r2SCAN+rVV10 run on intermetallic ZrCuSn (#186) finished: G = 70 GPa, Young's modulus of elasticity = 174 GPa
r2SCAN run on NbMo2BC (#63) finished: G = 160 GPa, Young's modulus of elasticity = 407 GPa
r2SCAN run on Li2Zn3O4 (P-4m2) finished: G = 54 GPa, Young's modulus of elasticity = 143 GPa
r2SCAN run on calcium hafnate (#148) finished: G = 65 GPa, Young's modulus of elasticity = 170 GPa
r2SCAN run on Mg2Zn2InNS4 (P3m1) finished: G = 43 GPa, Young's modulus of elasticity = 111 GPa
r2SCAN run on zirconium aluminum silicide (ZrAl2Si) (#119) finished: G = 90 GPa, Young's modulus of elasticity = 215 GPa
r2SCAN run on TiRu6Si5 (Cmmm) finished: G = 118 GPa, Young's modulus of elasticity = 310 GPa
PBEsol run on BiScHf2O8 (P2) finished: G = 66 GPa, Young's modulus of elasticity = 173 GPa
r2SCAN run on Y4HfC9 (I4/mmm) finished: G = 54 GPa, Young's modulus of elasticity = 143 GPa
r2SCAN run on scandium aluminum oxide (Sc3AlO) (#221) finished: G = 70 GPa, Young's modulus of elasticity = 174 GPa
LDA run on intermetallic TmNi2OsBe2 (#65) finished: G = 90 GPa, Young's modulus of elasticity = 233 GPa
r2SCAN run on Th4Cr2Co2Si6CSe2 (#139) finished: G = 79 GPa, Young's modulus of elasticity = 195 GPa
r2SCAN run on aluminum titanium oxide (Al26Ti6O43) (#148) finished: G = 146 GPa, Young's modulus of elasticity = 365 GPa
r2SCAN run on ZnMnO2 (Pmc21) finished: G = 30 GPa, Young's modulus of elasticity = 85 GPa
r2SCAN run on L12 Zr3Al finished: G = 59 GPa, Young's modulus of elasticity = 149 GPa; vs measured: Young's modulus 135 GPa (L1_2)
r2SCAN run on strontium molybdenum oxide (Sr3Mo4O12) (#229) finished: G = 108 GPa, Young's modulus of elasticity = 275 GPa
r2SCAN run on ZrCoSi (Pnma) finished: G = 96 GPa, Young's modulus of elasticity = 241 GPa
r2SCAN run on intermetallic Ta3Co (#123) finished: G = 73 GPa, Young's modulus of elasticity = 195 GPa
r2SCAN run on Lu2HfTi3Ga3N3 (Cm) finished: G = 92 GPa, Young's modulus of elasticity = 227 GPa
r2SCAN run on calcium zirconate (#148) finished: G = 63 GPa, Young's modulus of elasticity = 164 GPa; vs measured: CaZrO3 (Pnma): Young's modulus 180 GPa (ceramic)
r2SCAN run on tungsten trioxide (#227) finished: G = 111 GPa, Young's modulus of elasticity = 262 GPa
r2SCAN run on L12 YIn3 finished: G = 28 GPa, Young's modulus of elasticity = 72 GPa
r2SCAN run on beryllium zinc phosphide (BeZn2P2) (#137) finished: G = 37 GPa, Young's modulus of elasticity = 94 GPa
r2SCAN run on Ti4Ta9V5Ge6C12 (P3m1) finished: G = 131 GPa, Young's modulus of elasticity = 328 GPa
r2SCAN run on D019 ZrNi3 finished: G = 78 GPa, Young's modulus of elasticity = 205 GPa
r2SCAN+rVV10 run on intermetallic Lu6CuSn2 (#189) finished: G = 36 GPa, Young's modulus of elasticity = 92 GPa
r2SCAN run on PrHS (#194) finished: G = 62 GPa, Young's modulus of elasticity = 150 GPa
r2SCAN run on scandium gallium carbide (Sc6Ga2C) (#225) finished: G = 57 GPa, Young's modulus of elasticity = 139 GPa
r2SCAN+rVV10 run on In2BrCl (#26) finished: G = 8 GPa, Young's modulus of elasticity = 21 GPa
r2SCAN run on scandium manganese oxide (Sc3MnO) (#221) finished: G = 54 GPa, Young's modulus of elasticity = 137 GPa
PBEsol run on erbium iridium boride (Er2Ir6B) (#225) finished: G = 131 GPa, Young's modulus of elasticity = 335 GPa
r2SCAN run on D88 pentatitanium trisilicide finished: G = 103 GPa, Young's modulus of elasticity = 250 GPa; vs measured: shear modulus 96 GPa (single crystal, Hill average of elastic constants measured by resonance), Young's modulus 235 GPa (polycrystal, nanoindentation at 50 mN)